zinc-blende AlP (space group F-43m) was studied in GFN1-xTB (tight binding), where its polycrystalline shear modulus in the Voigt-Reuss-Hill approximation equals 37.99 GPa, its Young's modulus (Voigt–Reuss–Hill average) equals 96.70 GPa, its elastic stiffness constant C11 equals 104.1 GPa, its elastic stiffness constant C12 equals 54.30 GPa, its elastic stiffness constant C44 equals 50.46 GPa and its Poisson's ratio (Voigt–Reuss–Hill average) equals 0.273.

trigonal ordered W0.5Mo0.5SSe (space group #156) (biaxial ε∥ = -4.5%, (0001) plane) was studied in GFN1-xTB (tight binding) (remark: doubtful: it relaxed to a cell whose proportions differ from the given one's by over 8%), where its energy difference ΔE with respect to the unstrained lattice equals 48.27 meV/atom and its average in-plane stress (tensile positive) equals -10.33 GPa.

orthorhombic TiSe (titanium monoselenide) (space group #62) (+0.8% uniaxial deformation along [100]) was studied in PBEsol, where its longest center-to-vertex distance in the Se coordination polyhedron equals 2.709 Å and its average transverse strain equals -0.328 %.

InB3N4 (space group P3m1) was studied in PBEsol (remark: without LO-TO splitting), where its highest-frequency Γ mode without LO–TO splitting equals 1184 cm^-1.

Within LDA, hexagonal LaVSe2Te2 (space group #187) (remark: doubtful: it includes the strain energy of another functional's geometry) is found to have a formation energy of -0.67 eV/atom.

MnCuHg2 (space group P4/mmm) was studied in MACE-MPA-0 (machine-learned potential), where its elastic stiffness constant C44 equals 36.21 GPa, its Poisson's ratio (Voigt–Reuss–Hill average) equals 0.386, its longitudinal acoustic velocity (polycrystalline average) equals 3.008 km/s, its transverse acoustic velocity vT in polycrystalline form equals 1.296 km/s and its elastic-constant Debye temperature TD equals 167.4 K.

ilmenite-type manganese metastannate (P = 9 GPa) was studied in SevenNet-0 (machine-learned potential), where its mean atomic volume equals 11.8 Å³ per atom. In experiments on MnSnO3 (R-3) at ambient pressure, the volume is 12.02 Å³/atom (diffraction).

monoclinic Li2HfMoO6 (space group #5) was studied in PBE, where its cell length a equals 5.098 Å, its lattice parameter b equals 9.806 Å, its c equals 5.127 Å, its ρ equals 5.070 g/cm³, its average nearest-neighbor distance equals 1.969 Å and its lattice angle β of the conventional cell equals 100.8 °.

Within PBEsol, rhombohedral ScBiFe2O6 (space group #146) (spin-polarized, FM) is found to have a maximum local spin moment of 3.961 μB.

Ni2GeSi (space group P21) was studied in PBE, where its formation energy equals -0.27 eV/atom.

Within WC, tetragonal LaFeO2S (space group #123) is found to have a density of states within about 0.2 eV of the Fermi energy of 0.534 states/eV per atom, a spin polarisation in the vicinity of the Fermi level of -56.38 % and a maximum local spin moment of 2.861 μB.

Within PBE, monoclinic ordered ZnGeAs0.5P1.5 (space group #5) is found to have a computed band-gap energy of 0.87 eV.

Within PBE, tetragonal SrNi2GaSi (space group #107) is found to have a density of states within about 0.2 eV of the Fermi energy of 0.614 states/eV per atom.

rhombohedral InBP2 (space group #160) (P = 4.5 GPa) was studied in PBEsol, where its density of states at the Fermi level equals 0.191 states/eV per atom and its mean carrier speed at the Fermi energy equals 4.830 10⁵ m/s.

A sheet of Al4TeSeS2 was studied in PBEsol, where its hole effective mass (harmonic mean over directions) equals 0.233 m_0.

Cd2CuO2Cl2 (space group I4/mmm) was studied in TPSS, where its density of states within about 0.2 eV of the Fermi energy equals 0.165 states/eV per atom.